DFT results

crystal; symmetry; case; method; remark; result; experimental value
ZrFe2Sn; Fm-3m, No. 225; -; PET-OMat-S (machine-learned potential); -; bulk elastic modulus 149 GPa; -
ZnO; P3m1, No. 156; +2.4% biaxial strain in the (0001) plane; TASK; -; theoretical E_gap 2.07 eV; unstrained ZnO (P63mc): band gap 3.37 eV (powder, 10 K, photoluminescence)
Fe3Ir; Immm, No. 71; -; vdW-DF-C09; -; magnetic moment per atom 2.20 μB per atom; -
Y2Pt4InGa; P-3m1, No. 164; -; HSE06; doubtful: it includes the strain energy of another functional's geometry; formation energy from the elements -1.17 eV atom⁻¹; -
Rb2TeCl4Br2; I4/mmm, No. 139; +1.6% uniaxial strain along [110]; RS-DDH; -; theoretical minimum direct energy gap 4.242 eV; -
SnSi4C; Imm2, No. 44; -3.6% biaxial strain in the (001) plane; LDA; -; theoretical E_gap 0.00 eV; -
CO; Pnma, No. 62; at 0.5 GPa; rev-vdW-DF2; -; "strong-absorption edge at α = 10 × 10⁴ cm⁻¹ 5.477 eV; optical reflectivity at a wavelength of 589 nm 4.087 %; refractive index at 589 nm 1.507; k (589 nm) 0.000; refractive index at 193 nm 1.908; k (193 nm) 0.772"; CO (P213): refractive index 1.3 (film, at 632.8 nm, 20 K, laser interferometry)
PtMo2Se2Te4; P-6m2, No. 187; -; OFR2; -; D(E) averaged from about 0.2 eV below to about 0.2 eV above EF 0.373 states/eV per atom; -
ordered WTe1.25S0.75; Cm, No. 8; -; HSE06; -; theoretical E_gap 1.21 eV; -
Ir2Ni; P-3m1, No. 164; +0.75% biaxial strain in the (11-20) plane; PBEsol+SOC; -; "D(E) averaged from about 0.2 eV below to about 0.2 eV above EF 1.362 states/eV per atom; average Fermi velocity 3.540 10⁵ m/s"; -
C3H6O; P2_1/c, No. 14; at 6 GPa; rVV10; -; cell volume per atom 6.5 Å3/atom; C3H6O (P21/c) at ambient pressure: volume 8.25 Å³/atom (295 K, diffraction)
MgAg2SnTe3Se; Ama2, No. 40; -; PET-OMat-S (machine-learned potential); -; "shear modulus (VRH average) 12.13 GPa; modulus of elasticity (Hill average) 32.73 GPa; ω_max(Γ) of the simulation cell 250.3 cm⁻¹; relative energy taking the Cm atomic ordering with 50% unlike-species pairs as zero 2.871 meV atom⁻¹; Poisson's ratio (Hill) 0.349; polycrystalline longitudinal sound velocity 3.175 km s⁻¹"; -
FeS6F2; P-1, No. 2; no spin; LDA; doubtful: it includes the strain energy of another functional's geometry; energy relative to the ferromagnetically initialized state 616.9 meV per Fe atom; -
Hf3Co4Al; R-3m; on the lattice of Hf3Ru4Al; r²SCAN; -; "average nearest-neighbor distance 2.696 Å; mean distance between the Co site and its first-shell neighbors 2.863 Å"; -
Y3TlC; Pm-3m; on the lattice of Sc3TlC; PET-OMat-S (machine-learned potential); -; bulk elastic modulus 168 GPa; -
W3TiC2Ge2; P3m1, No. 156; on the lattice of Nb3TiC2Ge2; rMS-RPBEl; -; D(E) averaged from about 0.2 eV below to about 0.2 eV above EF 0.405 states/eV per atom; -
LuSF; P4/nmm; -; HSE06; -; "density 8.095 g cm⁻³; average nearest-neighbor distance 2.527 Å; lattice parameter a 3.699 Å; c 6.777 Å; avg. NN distance at the Lu site (4 neighbors) 2.413 Å"; "a = 3.694, c = 6.808 Å (293 K, powder X-ray diffraction); LuSF (hexagonal β, P63/mmc): density 6.73 g/cm³ (X-ray density)"
LiCd2GaTe4; I-42m, No. 121; -; DD-r²SCANH; -; theoretical minimum direct energy gap 2.414 eV; -
AlInGa2PSb3; P1, No. 1; P1 order with 83% unlike pairs; PBE0; doubtful: it includes the strain energy of another functional's geometry; energy relative to the Pm ordering -4.581 meV atom⁻¹; -
KBiHf2O6; R3, No. 146; -; MACE-MPA-0 (machine-learned potential); -; bulk elastic modulus 99 GPa; -
ZrNi4Sb; F-43m, No. 216; +2.4% biaxial strain in the (001) plane; SOGGA; -; magnetic moment per atom 0.15 μB per atom; -
ZnGa3AsTe4; P1; -; r²SCAN; -; "density 5.495 g cm⁻³; average nearest-neighbor distance 2.536 Å; lattice parameter a 7.241 Å; lattice parameter b 7.252 Å; c 11.09 Å; avg. NN distance at the Ga site (4 neighbors) 2.603 Å"; -
Zr7AlN2; Fm-3m, No. 225; -; PBEsol; -; theoretical E_gap 0.00 eV; -
Ta3Ga4; Immm, No. 71; -; BEEF-vdW; -; D(E) averaged from about 0.2 eV below to about 0.2 eV above EF 0.532 states/eV per atom; -